Simulation summary

Task: estimate the LDA result for Sc2InN3 (I4/mmm).
Answer: volume 11 Å³/atom

Q: What does PBEsol give for Al1 V1 (P6̄m2, #187) (+3% isotropic strain within the (0001) plane)?
A: The calculated band gap is 0.0 eV.

Q: What does HSE06 give for a sheet of CdZnI4?
A: The calculated band gap is 3.2 eV.

Task: estimate the r2SCAN result for Hg1 Sb1 Se2 (R3̄m, #166).
Answer: density of states within about 0.2 eV of the Fermi level 0.482 states/eV per atom and mean Fermi velocity 6.950 10⁵ m/s

Q: What does PBEsol give for alumotantite (aluminium tantalate) (under biaxial strain of +1.6% in the (010) plane, other dimensions fixed)?
A: The lowest optical phonon at the zone centre (negative if imaginary) is 79.45 cm⁻¹.

Task: estimate the PBE result for Mo1 Si4 W1 (P4/mmm, #123).
Answer: density of states within about 0.2 eV of the Fermi level 0.086 states/eV per atom

Task: estimate the PBE+D3(BJ) result for As3 Br1 Cl2 Zn6 (P31m, #157).
Answer: density 4.385 g/cm³, mean distance to the nearest neighbour 2.428 Å, lattice constant a 7.110 Å, lattice constant c 6.641 Å and mean distance from the As site to its 4 nearest neighbours 2.372 Å

Task: estimate the PBE+U result for a 2D form of Cu1 Ni1 O4 (+1% in-plane biaxial strain).
Answer: density of states within about 0.2 eV of the Fermi level 0.325 states/eV per atom, spin polarisation near the Fermi level 87.26 % and largest spin moment on one atom 0.478 μB

Q: What does MACE-MPA-0 (machine-learned potential) give for Ca1 Hg1 Sb1 (P6̄2m, #189)?
A: The volume is 29 Å³/atom.

Task: estimate the MACE-MPA-0 (machine-learned potential) result for Cu1 La1 Mn1 (Imma, #74) (remark: not the ground state).
Answer: shear modulus (Hill average) 16.52 GPa and Young's modulus (Hill average) 45.15 GPa

Task: estimate the PBE result for Ba1 Hf2 O6 Sr1 (P4/mmm, #123).
Answer: lattice constant a 4.170 Å, lattice constant c 8.339 Å, density 7.764 g/cm³, mean distance to the nearest neighbour 2.248 Å, shortest distance from Ba to its first shell of neighbours 2.948 Å and longest distance from Ba to its first shell of neighbours 2.989 Å

Q: What does PBEsol give for Se5 Te1 (C2, #5) (+1.5% isotropic strain within the (010) plane)?
A: The longest distance from Se to its first shell of neighbours is 2.672 Å and the strain normal to the (010) plane is -1.433 %.

Q: What does PET-OMAD-S (machine-learned potential) give for La8 Se1 (P6̄2m, #189)?
A: The elastic constant C11 is 28.34 GPa, the elastic constant C12 is 26.41 GPa, the elastic constant C13 is 28.69 GPa, the elastic constant C33 is 40.91 GPa and the elastic constant C44 is -5.40 GPa.

Q: What does PBEsol give for 10H-SiC (P3m1)?
A: The lattice constant a is 3.078 Å, the lattice constant c is 25.18 Å, the density is 3.223 g/cm³, the mean distance to the nearest neighbour is 1.885 Å, the shortest distance from Si to its first shell of neighbours is 1.884 Å and the longest distance from Si to its first shell of neighbours is 1.894 Å.
When it is measured, a = 3.08, c = 25.18 Å (10H). When SiC (moissanite, P63mc) is measured, the density is 3.22 g/cm³ (synthetic).

Q: What does PBE+U give for Ba2 Cr1 In1 O5 (Ima2, #46)?
A: The energy of formation is -2.5 eV/atom.

Task: estimate the PBEsol result for Ag1 Al1 Cd2 O4 (P2/m, #10) (keeping the AgCd₂FeO₄ lattice) (remark: doubtful).
Answer: density of states within about 0.2 eV of the Fermi level 0.057 states/eV per atom

Q: What does PBEsol give for Ge3 Pd4 Si1 (Pm, #6)?
A: The density is 8.990 g/cm³, the mean distance to the nearest neighbour is 2.473 Å, the lattice constant a is 5.734 Å, the lattice constant b is 3.489 Å, the lattice constant c is 6.201 Å and the β of the conventional cell is 90.05 °.

Q: What does PBE give for Al1 Ga6 In1 P8 (Pm, #6) (ε_[010] = -0.8%, uniaxial)?
A: The longest distance from In to its first shell of neighbours is 2.540 Å and the mean transverse strain is 0.180 %.

Q: What does PBE+U give for Fe1 Ga1 Ni1 O4 (Imma, #74)?
A: The volume is 11 Å³/atom.

Task: estimate the PBEsol result for Hf3 N5 Zr2 (R3̄m, #166) (-1.5% isotropic strain within the (0001) plane).
Answer: strain normal to the (0001) plane 1.319 %

Q: What does MACE-MPA-0 (machine-learned potential) give for stannite-type copper manganese tin sulfide?
A: The volume is 21 Å³/atom.

Task: estimate the PBE result for wurtzite SiGe (ε_[11̄00] = -1%, uniaxial).
Answer: calculated smallest direct gap 0.388 eV

Q: What does PBEsol give for Ge1 Nb3 Ru3 Si2 Sn1 (Pm, #6)?
A: The energy of formation is -0.3 eV/atom.

Task: estimate the PBEsol result for gallium orthophosphate (I4̄, #82).
Answer: volume 15 Å³/atom
Experiment gives GaPO4 (P3121) a volume of 12.60 Å³/atom (173 K, diffraction).